We ran r2SCAN on BaO6Te2 (Cmcm) and found that its shear modulus G is 38 GPa and its Young's modulus (Y) is 100 GPa. We ran PBEsol on Pt4RbY (R-3m) and found that its computed electronic band gap is 0.00 eV. When Ga2InSb3 (Cmc21) is calculated with r2SCANh, the E_f is -0.26 eV per atom. When Ca3Ga (Pm-3m) is calculated with r2SCAN, the net magnetization is 0.20 μ_B/atom. We ran r2SCAN on O6Si2Ti (C2) and found that its shear modulus G is 26 GPa and its Young's modulus (Y) is 57 GPa. We ran r2SCAN on Al2CuN4Ta (P-3m1) and found that its shear modulus G is 101 GPa and its Young's modulus (Y) is 262 GPa. When L11 PtAg (R-3m) is calculated with r2SCAN, the bulk modulus B is 182 GPa. We ran r2SCAN on AsAu2Ge3In (Pmma) and found that its ρ is 8.35 g/cm3, its cohesive energy is 3.44 eV per atom and its Fermi-level density of states is 0.19 per eV per atom. We ran r2SCAN on Al13Ge2Zr5 (Immm) and found that its net magnetization is 0.00 μ_B/atom. When Be7Co4SiTi3 (R-3m) is calculated with r2SCAN, the computed electronic band gap is 0.00 eV. When AlB4Nd (Cmmm) is calculated with r2SCAN (remark: 4f moments left out), the net magnetization is 0.00 μ_B/atom. We ran r2SCAN+rVV10 on Ir2P3Sb (P21) and found that its net magnetization is 0.00 μ_B/atom. When Ge11O48TaTi11Tl (Amm2) is calculated with HSE06, the mean atomic volume is 10.1 Å3/atom. When Cu2GaY3 (P-3m1) is calculated with r2SCAN, the E_f is -0.38 eV per atom. When Ca2ErO6Ta (R3) is calculated with HSE06 (remark: 4f levels left out), the computed lowest direct bandgap is 6.42 eV. When O_F in F8NiPd (C2) is calculated with the study of a defect (r2SCAN+rVV10, along one configuration coordinate), the room-temperature linewidth of the acceptor emission band is 0.19 eV. When GaMgNi2 (Fm-3m) (compare: mixture) is calculated with LDA against the same mixture relaxed again, the LDA energy relative to the mixture of competing phases is 42 meV/atom. When Al4Cu3O12Y (Im-3) is calculated with B3LYP, the net magnetization is 0.00 μ_B/atom. We ran r2SCAN on HfN4Ta2 (Cmcm) and found that its net magnetization is 0.00 μ_B/atom. When Cs2IPrTe2 (P-3m1) is calculated with r2SCAN+rVV10 (remark: or more), the maximum eigenvalue of the hole effective-mass tensor is 50 m0. When CuS2Sc (P3m1) is calculated with r2SCAN, the mean atomic volume is 18.1 Å3/atom. In the lab, CuS2Sc (P3m1) shows a volume of 18.40 Å³/atom (diffraction). We ran r2SCAN on neutral V_Cu in Cd3CuInS5 (C2) and found that its total magnetic moment difference (cell with one vacancy minus perfect cell) is 0.00 μB. When STe2 (C2) is calculated with r2SCAN+rVV10, the mean atomic volume is 29.9 Å3/atom. We ran a learned potential, on a structure that the potential relaxed and DFT didn't on Ge2ScTeZr2 (Pmmn) and found that its V_MLIP (MLIP-relaxed geometry, not DFT-relaxed) is 20.55 Å3/atom, its formation energy from a machine-learning potential on its own relaxed structure without DFT relaxation is -0.991 eV per atom and its machine-learned force field energy above the hull of competing phases (MLFF-optimised geometry, not optimised by DFT) is 57 meV/atom. When BeS2Zn (I-42d) is calculated with DD-RSH-CAM with spin-orbit coupling, the computed minimum direct energy gap less the fundamental gap with the dielectric-dependent range-separated hybrid DD-RSH-CAM is 0.00 eV. When K2S3Sn (P-1) is calculated with r2SCAN+rVV10, the mean atomic volume is 29.2 Å3/atom. We ran r2SCAN+rVV10 on Ga2SeTe (P63mc) and found that its ρ is 5.23 g/cm3, its energy above the convex hull of competing phases is 32 meV/atom and its cohesive energy is 3.33 eV per atom. When Ru2TaZr (P4/mmm) is calculated with HSEsol, the mean atomic volume is 15.9 Å3/atom. We ran r2SCAN on Ba2CeO4 (I4/mmm) and found that its mean atomic volume is 19.0 Å3/atom. We ran r2SCAN+D4 on Li2Te7 (P-3m1) and found that its ρ is 5.70 g/cm3, its energy above the convex hull of competing phases is 115 meV/atom and its Fermi-level density of states is 0.02 per eV per atom. We ran r2SCAN on HfO6TaY (P21/c) and found that its E_f is -3.62 eV per atom. When GdNbSc22Se24Te12(0 1 0) surface (Pm) is calculated with r2SCAN+rVV10, the surface energy per unit area is 0.51 J/m^2.